First-principles data

[GW (G₀W₀@PBE)] wurtzite cadmium telluride (P6_3mc): calculated energy gap = 1.45 eV; vs experiment: CdTe (wurtzite, P63mc): band gap 1.53 eV (nanostructure, micro-photoluminescence)
[r²SCAN] L12-ordered Fe3Pt: volume = 13.1 Å3/atom; vs experiment: volume 12.97 Å³/atom (diffraction)
[PET-OMat-S (machine-learned potential)] Fe3Se4 (triiron tetraselenide) (P6_3/m): volume = 18.5 Å3/atom; vs experiment: Fe3Se4 (C2/m): volume 17.70 Å³/atom (diffraction)
[GGA-PBEsol] Ba3V2O8 (C2/m) (remark: doubtful: it relaxed to a cell whose proportions differ from the given one's by over 8%): heat of formation = -2.98 eV/atom